Simulation summary

## NbAs [I41md]
PET-MAD-S 1.6 (machine-learned potential) results
mean atomic volume: 18 A^3/atom
measured: volume = 17.39 Å³/atom (diffraction)

## HfSn2 [Cmcm]
r2SCAN results
mean atomic volume: 23 A^3/atom